{"compound": "KMg₆(P₃O₁₀)(P₂O₇)₂", "space_group": "P2₁/m", "method": "HSE06", "calculated band gap E_g [eV]": 7.3}
{"compound": "C₁₅H₁₀ClFO₂S", "space_group": "P1̄", "method": "r2SCAN+rVV10", "magnitude of the Cl quadrupole coupling constant [MHz]": 68.4, "position of the highest-frequency peak in the chlorine NQR spectrum [MHz]": 34.3, "principal component of the electric field gradient at the fluorine site [×10²¹ V/m²]": 27.4, "fluorine electric field gradient (EFG) asymmetry parameter": 0.15}
{"compound": "TbCuSb2", "space_group": "P4/nmm", "method": "r2SCAN", "Re ε_r at 633 nm wavelength": 5.0, "imaginary permittivity ε″ at 633 nm": 17}
{"compound": "FrScPo2", "space_group": "P63/mmc", "method": "r2SCAN shifted to the HSE06 gap + SOC", "long-wavelength limit of the optical refractive index n_∞": 3.15, "high-frequency dielectric constant ε_∞": 9.95, "refractive index at 589 nm": 2.94, "long-wavelength refractive-index anisotropy": 0.256, "optical birefringence at 589 nm": 0.076, "photon energy hν at the 1 per micron onset of direct absorption [eV]": 0.89}
{"compound": "Ti₁₀CoSb₅", "space_group": "I422", "method": "r2SCAN", "principal component of the electric field gradient at the cobalt site [×10²¹ V/m²]": 2.57, "cobalt electric field gradient (EFG) asymmetry parameter": 0.01, "magnitude of the Co quadrupole coupling constant [MHz]": 26.1, "position of the highest-frequency peak in the cobalt NQR spectrum [MHz]": 5.58}
{"compound": "Mg₆Ni₂In", "space_group": "Immm", "method": "r2SCAN", "Re ε_r at 633 nm wavelength": -11, "imaginary permittivity ε″ at 633 nm": 24}
{"compound": "FrEuCl3", "space_group": "P4/mbm", "method": "HSE06", "calculated minimum direct energy gap [eV]": 2.91, "calculated band-gap energy (incl. SOC) [eV]": 2.61}
{"compound": "Bi₄Ru₂O₁₁", "space_group": "P1̄", "method": "r2SCAN", "stiffness coefficient c24 [GPa]": 2.2, "stiffness coefficient c25 [GPa]": -11.5, "stiffness coefficient c26 [GPa]": -0.1, "stiffness coefficient c34 [GPa]": -0.2, "stiffness coefficient c35 [GPa]": -19.2, "stiffness coefficient c36 [GPa]": -1.0}
{"compound": "LiAgSr₂Br₆", "space_group": "R3", "method": "HSE06", "calculated minimum direct energy gap [eV]": 4.48, "calculated band-gap energy (incl. SOC) [eV]": 4.46}
{"compound": "Ba₉As₄S₁₅", "space_group": "R3m", "method": "r2SCAN+rVV10", "rate of change of the band gap with pressure [meV/GPa]": -14.8, "calculated volumetric deformation potential of the energy gap [eV]": 0.53, "calculated direct-gap volume deformation potential a_V [eV]": 0.45, "K [GPa]": 35.9}
{"compound": "Sr2CaSnH2", "space_group": "Cmcm", "method": "r2SCAN", "non-SOC r2SCAN band gap [eV]": 0.55}
{"compound": "RhPtAgIn", "space_group": "F-43m", "method": "r2SCAN", "mean Rh Bader volume [Å^3]": 16.8, "mean Pt Bader volume [Å^3]": 19.3, "mean Ag Bader volume [Å^3]": 14.9, "mean In Bader volume [Å^3]": 14.3}
{"compound": "C₆H₁₄N₄O₆Zn", "space_group": "P1̄", "method": "r2SCAN+rVV10", "atomic volume [Å³ per atom]": 9, "measured": "volume 9.57 Å³/atom (297 K, diffraction)"}
{"compound": "K₂BiF₅", "space_group": "Pnma", "method": "r2SCAN", "ratio of bulk to shear moduli (K/G)": 2.09, "compressional wave velocity [km s⁻¹]": 3.28, "shear-wave speed c_s [km s⁻¹]": 1.77, "mean sound velocity v_m [km s⁻¹]": 1.98, "Debye temperature (Θ_D) [K]": 227, "minimum lattice thermal conductivity [W m-1 K-1]": 0.57}
{"compound": "Fe2Pt3Ag", "space_group": "P4/mmm", "method": "r2SCAN", "μ_Fe [Bohr magnetons]": 3.34}
{"compound": "Fr₄RbBr₄", "space_group": "I4/m", "method": "r2SCAN+rVV10", "atomic volume [Å³ per atom]": 53}